* CuAlI4, 2D slab, +0.5% equibiaxial in-plane strain: DFT-PBE (remark: doubtful) hole conductivity effective mass (directional harmonic mean) 0.870 m0
* Al3P2As [P3m1]: GFN1-xTB (tight binding) (remark: without LO-TO splitting) highest Γ-point phonon frequency 413 cm-1
* ScTaP2Cl2 [P2/m]: DFT (LDA) calculated bandgap 0.00 eV
* NaI [Fm-3m], -1.5% uniaxial strain along [111]: DFT-PBE calculated bandgap 3.69 eV; vs measured: unstrained NaI (Fm-3m): band gap = 5.9 eV (at an uncertain temperature)
* ordered Zr0.5Ti0.5N [P4/mmm]: DFT-PBE heat of formation -1.68 eV atom⁻¹
* Al3SbAs2 [P3m1]: DFT-PBE hole conductivity effective mass (directional harmonic mean) 0.217 m0
* YScAlN3 [P3m1]: DFT (LDA) volume per atom 11.0 Å3/atom
* ordered In0.25Ga0.25Al0.5As0.25Sb0.75 [Pm], uniaxial strain ∥ [010]: +2%: revPBE (remark: doubtful: the gap is so narrow that the bands may be crossed or inverted) calculated E_g^dir 0.113 eV
* BiCrTiO5 [C2/m]: PBE+U volume per atom 15.2 Å3/atom
* CaRu2HfO6 [R32]: DFT-PBE volume per atom 11.2 Å3/atom
* SrAl2HfO6 [Imm2]: MACE-MPA-0 (machine-learned potential) (remark: without LO-TO splitting) highest Γ-point phonon frequency 763 cm-1
* β-gallium sesquioxide: HSE06@PBE calculated bandgap 4.02 eV; vs measured: band gap = 4.9 eV (monoclinic)